HSEsol run on NiCuSb2 (P-3m1), +2% isotropic strain within the (11-20) plane finished: volume per atom = 18 A^3/atom [observed: unstrained NiCuSb2 (P-3m1): volume 18.26 Å³/atom (diffraction)]